AuAlTe (No. 12) by r2SCAN+SOC (remark: The undoped crystal's own electrons and holes change the coefficient by 10 μV/K or more up to 10²⁰ per cm³ at 300 K, up to 10²⁰ at 600 K and up to 10²⁰ at 900 K, and the second set's often at heavier doping and lower temperature too. Those values, of which some even have their sign reversed, hang on the overlap, and on giving electrons and holes the same relaxation time. r2SCAN can close a real gap. HSE06 gives these bands no gap) => thermopower of the undoped material at 300 K assuming DOS-proportional scattering 7 μV K⁻¹, thermopower of the undoped material at 600 K assuming DOS-proportional scattering 26 μV K⁻¹, thermopower of the undoped material at 900 K assuming DOS-proportional scattering 39 μV K⁻¹
ordered BeTe0.5S0.5 (No. 122), electrons as charge carriers by HSE06+SOC => thermoelectric power at 900 K and a carrier density of 1e+18 cm⁻³ -608 μV K⁻¹, thermoelectric power at 900 K and a carrier density of 1e+19 cm⁻³ -411 μV K⁻¹, thermoelectric power at 900 K and a carrier density of 1e+20 cm⁻³ -221 μV K⁻¹, thermoelectric power at 900 K and a carrier density of 1e+21 cm⁻³ -75 μV K⁻¹
silica (No. 20) by r2SCAN (remark: signs depend on the cell's orientation) => second-order NLO tensor element d14 0.17 pm/V
CaGeO3 (C2/c), at 300 K by r2SCAN => third-order anharmonic force in classically sampled thermal configurations as a percent of the harmonic force 16, % of heat-carrying phonon scattering from 4ph processes 9, percentage of κ_lat carried by phonon coherences 10
indium niobate (No. 12) by r2SCAN => volume per atom 14.3 Å³/atom; vs experiment: InNbO4 (P2/c): volume 11.96 Å³/atom (diffraction)
BaSrAg2Se2F2 (No. 99) by r2SCAN => upper limit of the phonon spectrum 351 cm-1, highest zone-center longitudinal optical phonon frequency 351 cm-1, phonon band center 134 cm-1, Debye temperature from the mean lattice vibrational frequency 257 K, largest frequency gap in the phonon band structure 15 cm-1, E_ZPE 24.9 meV atom⁻¹
Pb3TiO5 (No. 4), electrons as charge carriers by HSE06+SOC => thermoelectric power at 600 K and a carrier density of 1e+18 cm⁻³ -685 μV K⁻¹, thermoelectric power at 600 K and a carrier density of 1e+19 cm⁻³ -487 μV K⁻¹, thermoelectric power at 600 K and a carrier density of 1e+20 cm⁻³ -290 μV K⁻¹, thermoelectric power at 600 K and a carrier density of 1e+21 cm⁻³ -102 μV K⁻¹
potassium tetrathiophosphate (No. 62) by HSE06 => high-frequency dielectric constant ε_∞ 3.37, index of refraction 1.84, optical anisotropy Δn 0.021, reflectance in the transparent region below the gap 0.087, high-frequency polarizability α_∞ 22.2 Å³ per formula unit
FeSeS (Pmn21) by r2SCAN => maximum polar LO phonon wavenumber 434 cm-1
MnPSe4 (No. 12), T = 300 K by r2SCAN+rVV10 => median speed of heat-carrying phonons along the lowest-κ direction 1.3 km s⁻¹, median relaxation time of heat-carrying phonons along the lowest-κ direction 58 ps
Ba2VN3 (No. 64), holes by r2SCAN+SOC => maximum power factor per unit relaxation time (PF/τ) for Seebeck magnitudes ≥ 100 μV/K at 300 K 5.1 ×10¹⁰ W/(m K² s)
sulvanite Cu3NbTe4, T = 300 K by r2SCAN+rVV10 => lattice thermal conductivity 5.7 W/(m K), phonon thermal conductivity of the isotopically pure crystal 5.8 W/(m K), lattice thermal conductivity at a grain size of 100 nm 2.9 W/(m K), lattice heat diffusivity 3.7 mm²/s, isochoric heat capacity per unit volume 1.54 MJ/(m³ K), heat-capacity-weighted phonon–phonon linewidth in per cent of frequency 1.0
ordered Ge0.5Si0.5S2 (No. 82), electrons as charge carriers by HSE06+SOC => thermoelectric power at 900 K and a carrier density of 1e+18 cm⁻³ -664 μV K⁻¹, thermoelectric power at 900 K and a carrier density of 1e+19 cm⁻³ -466 μV K⁻¹, thermoelectric power at 900 K and a carrier density of 1e+20 cm⁻³ -274 μV K⁻¹, thermoelectric power at 900 K and a carrier density of 1e+21 cm⁻³ -121 μV K⁻¹
BaCo2Sn2O7 (No. 12), T = 300 K by r2SCAN+U => lattice contribution to the thermal conductivity along a within one grain of size 100 nm 3.3 W/(m K), b-axis lattice thermal conductivity of a single 100 nm grain 3.2 W/(m K), intragranular κ_lat along the c axis (grain size 100 nm) 2.2 W/(m K)
ordered Hf0.75Ti0.25O2 (No. 121) by r2SCAN => electron Fröhlich parameter α_e 5.55, Fröhlich α (holes) 3.67, polaron binding energy E_p (holes) 243 meV, polaron mass for holes 4.3 m_e, average ħω_LO 63 meV
Ba2PtH6 (Cmce) by r2SCAN => high-frequency dielectric constant ε_∞ 5.71, ionic permittivity 8.01, index of refraction 2.39, optical anisotropy Δn 0.356, reflectance in the transparent region below the gap 0.168, high-frequency polarizability α_∞ 19.0 Å³ per formula unit
BiScSe3 (P21/m) by r2SCAN+rVV10 => square root of the per-axis mean-square displacement (MSD) of Bi at 298 K 0.131 Å, square root of the per-axis mean-square displacement (MSD) of Sc at 298 K 0.107 Å, square root of the per-axis mean-square displacement (MSD) of Se at 298 K 0.110 Å
paraelectric lithium niobate, electrons as charge carriers by HSE06+SOC => thermoelectric power at 600 K and a carrier density of 1e+18 cm⁻³ -716 μV K⁻¹, thermoelectric power at 600 K and a carrier density of 1e+19 cm⁻³ -518 μV K⁻¹, thermoelectric power at 600 K and a carrier density of 1e+20 cm⁻³ -322 μV K⁻¹, thermoelectric power at 600 K and a carrier density of 1e+21 cm⁻³ -139 μV K⁻¹
Ba4Mg(CN2)4F2 (No. 14), holes by HSE06+SOC => thermoelectric power at 600 K and a carrier density of 1e+18 cm⁻³ 701 μV K⁻¹, thermoelectric power at 600 K and a carrier density of 1e+19 cm⁻³ 503 μV K⁻¹, thermoelectric power at 600 K and a carrier density of 1e+20 cm⁻³ 307 μV K⁻¹, thermoelectric power at 600 K and a carrier density of 1e+21 cm⁻³ 118 μV K⁻¹
ε-vanadyl phosphate (No. 9), holes by HSE06+SOC => peak τ-scaled power factor σS²/τ at 300 K 18 ×10¹⁰ W/(m K² s), peak τ-scaled power factor σS²/τ at 600 K 25 ×10¹⁰ W/(m K² s), peak τ-scaled power factor σS²/τ at 900 K 27 ×10¹⁰ W/(m K² s)
RaCoF4 (No. 4) by r2SCAN+U => hull distance 0.0 meV atom⁻¹, ρ_calc 6.45 g/cm^3, formation energy with SOC -3.247 eV per atom
CsCrP2O7 (No. 14) by r2SCAN+U and HSE06 => frequency of the strongest IR mode 1153 cm-1, absolute infrared intensity of the most intense band 1869 km/mol, combined IR intensity of all vibrational modes 9293 km/mol, maximum polar LO phonon wavenumber 1274 cm-1
YMoO3 (No. 62) by r2SCAN+U => square root of the per-axis mean-square displacement (MSD) of Y at 0 K 0.037 Å, square root of the per-axis mean-square displacement (MSD) of Mo at 0 K 0.031 Å, square root of the per-axis mean-square displacement (MSD) of O at 0 K 0.059 Å
Ag3SbSe4 (No. 121) by r2SCAN+SOC (remark: The undoped crystal's own electrons and holes change the coefficient by 10 μV/K or more up to 10¹⁹ per cm³ at 300 K, up to 10²⁰ at 600 K and up to 10²⁰ at 900 K, and the second set's often at heavier doping and lower temperature too. Those values, of which some even have their sign reversed, hang on the gap, and on giving electrons and holes the same relaxation time. r2SCAN can close a real gap. HSE06 gives these bands a gap of 0.45 eV) => 300 K conductivity-to-relaxation-time ratio (undoped) 0.55 ×10¹⁸ per Ω m s, 600 K conductivity-to-relaxation-time ratio (undoped) 1.6 ×10¹⁸ per Ω m s, 900 K conductivity-to-relaxation-time ratio (undoped) 3.3 ×10¹⁸ per Ω m s
simmonsite Na2LiAlF6, T = 300 K by r2SCAN => lattice contribution to the thermal conductivity along a within one grain of size 100 nm 1.9 W/(m K), b-axis lattice thermal conductivity of a single 100 nm grain 1.9 W/(m K), intragranular κ_lat along the c axis (grain size 100 nm) 2.0 W/(m K)
CuGaCr4Se8 (No. 216) by r2SCAN => square root of the per-axis mean-square displacement (MSD) of Cu at 0 K 0.049 Å, square root of the per-axis mean-square displacement (MSD) of Ga at 0 K 0.042 Å, square root of the per-axis mean-square displacement (MSD) of Cr at 0 K 0.042 Å, square root of the per-axis mean-square displacement (MSD) of Se at 0 K 0.040 Å
VCoSi (No. 216) by r2SCAN => average on-site IFC (V) 239 N/m, average on-site IFC (Co) 262 N/m, average on-site IFC (Si) 206 N/m
orpiment (arsenic(III) sulfide), T = 300 K by r2SCAN+rVV10 => median mean free path of heat carriers 24 nm, median group velocity of heat-carrying phonons 1.9 km s⁻¹, median lifetime of the phonons responsible for heat conduction 12 ps
K3NaP2O6F2 (No. 164), electrons as charge carriers by HSE06+SOC => thermoelectric power at 900 K and a carrier density of 1e+18 cm⁻³ -553 μV K⁻¹, thermoelectric power at 900 K and a carrier density of 1e+19 cm⁻³ -356 μV K⁻¹, thermoelectric power at 900 K and a carrier density of 1e+20 cm⁻³ -171 μV K⁻¹
RbNaPb2As2 (No. 156) by r2SCAN+rVV10 => upper limit of the phonon spectrum 191 cm-1, phonon band center 105 cm-1, Debye temperature from the mean lattice vibrational frequency 202 K, largest frequency gap in the phonon band structure 11 cm-1, E_ZPE 19.5 meV atom⁻¹, heat capacity per unit mass at constant volume and 298 K 0.217 kJ/(kg K)
orthorhombic barium disilicide (No. 62), electrons as charge carriers by HSE06+SOC => peak τ-scaled power factor σS²/τ at 300 K 15 ×10¹⁰ W/(m K² s), peak τ-scaled power factor σS²/τ at 600 K 35 ×10¹⁰ W/(m K² s), peak τ-scaled power factor σS²/τ at 900 K 47 ×10¹⁰ W/(m K² s)
NiN2Se2 (No. 12) by r2SCAN+SOC (remark: The undoped crystal's own electrons and holes change the coefficient by 10 μV/K or more up to 10²⁰ per cm³ at 300 K, up to 10²⁰ at 600 K and up to 10²⁰ at 900 K, and the second set's often at heavier doping and lower temperature too. Those values, of which some even have their sign reversed, hang on the gap, and on giving electrons and holes the same relaxation time. r2SCAN usually makes a gap too narrow. HSE06 gives these bands a gap of 0.30 eV) => 300 K conductivity-to-relaxation-time ratio (undoped) 3.0 ×10¹⁸ per Ω m s, 600 K conductivity-to-relaxation-time ratio (undoped) 8.6 ×10¹⁸ per Ω m s, 900 K conductivity-to-relaxation-time ratio (undoped) 14 ×10¹⁸ per Ω m s